Crystal; Space group; System; Method; Remark; Result; measured
Ge3Si; P3m1; -; PET-OMAD-S (machine-learned potential); -; formation energy 0.01 eV atom⁻¹; -
MoSe2; -; freestanding sheet, uniaxial ε = +0.5% along the shortest lattice translation; DFT (PBE); -; calculated band gap Eg 1.42 eV; -
spinel CdAl2O4; -; -; DFT (PBEsol); -; electron band mass 0.30 m0; -
paraelectric LiNbO3; R-3c; +1% uniaxial strain along [1-100]; DFT (PBEsol); -; "E_strain 0.636 meV atom⁻¹; uniaxial tensile stress (negative in compression) 2.245 GPa"; -
RuCoSi4; P4/mmm; -; DFT (PBEsol); -; electronic density of states near the Fermi level (within about 0.2 eV) 0.442 states/eV per atom; -
ScGaMgO4; R3m; -; r2SCAN+rVV10; -; calculated band gap Eg 3.60 eV; -
tetragonal ordered Rb0.5K0.5Cl; P4/mmm; uniaxially strained by +1.5% along [100]; DFT (PBE); -; ε(0) 6.3; -
orthorhombic ordered BaZr0.5Ti0.5O3; Amm2; -; DFT (LDA); -; volume per atom 13.5 Å3/atom; -
hexagonal ScB7N8; P-6m2; fixed AlB7N8 cell; r2SCAN+SOC; -; electronic density of states near the Fermi level (within about 0.4 eV) 0.064 states/eV per atom; -
rock-salt ScN; Fm-3m; -; hybrid DFT (HSE06); -; calculated band gap Eg 0.93 eV; band gap 1.2 eV (rock salt, ARPES)
orthorhombic GaAl2N3; Cmc21; -; DFT (PBEsol); -; ε(0) 9.2; -
layered LiCoO2; -; uniaxial strain ∥ [0001]: +4.5%, transverse dimensions constant; GW (G0W0@PBEsol); -; calculated min. direct gap 1.842 eV; -
orthorhombic PrGdS3; Cmcm; -; PBE+U; -; formation energy -2.34 eV atom⁻¹; -
Cd3PbS4; Pm-3m; -; DFT (PBEsol); -; "electronic density of states near the Fermi level (within about 0.2 eV) 0.144 states/eV per atom; VRH shear modulus G 33.55 GPa; Hill Young's modulus EH 87.64 GPa; ν_VRH 0.306; speed of sound (longitudinal, polycrystalline) 4.253 km/s; S-wave velocity of the polycrystalline material 2.248 km/s"; -
tetragonal ZrO2; P42/nmc; at p = 8 GPa; BLYP; -; lowest q = 0 optical phonon frequency ν_opt (minus sign if imaginary) 100.5 cm-1; -
Ru; -; at p = 4 GPa; DFT (PBEsol); -; volume strain εV -1.108 %; -
monoclinic Gd2Mo3Si4; P21/c; -; PBE+U; -; calculated band gap on the k-point mesh, which may exceed the true gap (0 if below 0.1 eV) 0.00 eV; -
Ge2CO6; C222; at 5 GPa; DFT (r2SCAN); -; volume per atom 12.5 Å3/atom; -
orthorhombic PtAlPb; Imma; -; PET-OMAD-S (machine-learned potential); -; formation energy -0.32 eV atom⁻¹; -
monoclinic ordered Sn0.5Ge0.25Si0.25; Pm; under +1.2% shear between [010] and [100]; GFN1-xTB (tight binding); -; "E_strain -1.891 meV atom⁻¹; tangential stress 0.118 GPa"; -
MnNiF4; Cmmm; -; PET-OMat-S (machine-learned potential); "not the ground state; without LO-TO splitting"; maximum zone-center phonon frequency (no LO-TO splitting) 483 cm-1; -
tetragonal ordered PbZr0.5Ti0.5O3; P4mm; -; r2SCAN0; -; calculated min. direct gap 4.315 eV; -
W3Re; Pm-3n; -1.5% biaxial strain in the (001) plane; DFT (PBEsol); -; "density 20.04 g/cc; mean nearest-neighbour distance 2.547 Å; shortest W nearest-neighbour distance 2.457 Å; longest W–neighbour distance in the first coordination sphere 3.066 Å; ε⊥ (normal to the (001) plane) 0.976 %"; -
4H-ZnS; -; initial structure: P63mc, variant 2; DFT (PBE); doubtful: the k-mesh, or the interpolation on it, may be too coarse; formation energy -0.83 eV atom⁻¹; ZnS (phase not stated): formation enthalpy -206 kJ/mol (298 K)
PbO; -; freestanding sheet, in-plane εxx = εyy = +1%; DFT (PBE); -; lowest q = 0 optical phonon frequency ν_opt (minus sign if imaginary) 78.41 cm-1; -
monoclinic ordered Hf0.5Zr0.5TaSe4; P2/m; -; r2SCAN+rVV10; -; calculated band gap Eg 0.00 eV; -
trigonal Mg3Hg3S5Se; P3m1; -; PET-OMat-S (machine-learned potential); -; formation energy -0.75 eV atom⁻¹; -
rhombohedral BaTiO3; R3m; -3% uniaxial strain along [0001]; DFT (PBEsol); -; mean transverse strain ε_trans 0.429 %; -
tetragonal ZrMoO5; I4mm; at p = 12 GPa; DFT (PBEsol); doubtful; electron band mass 0.41 m0; -
ScInGaN3; Imm2; -; DFT (PBEsol); -; electron band mass 0.21 m0; -
cubic Ti; Fm-3m; -; LAK; -; "electronic density of states near the Fermi level (within about 0.2 eV) 1.420 states/eV per atom; mean Fermi speed 3.546 10⁵ m/s"; -
Cs2InBiCl6; P4/mmm; -; DFT (PBEsol); -; volume per atom 33.7 Å3/atom; -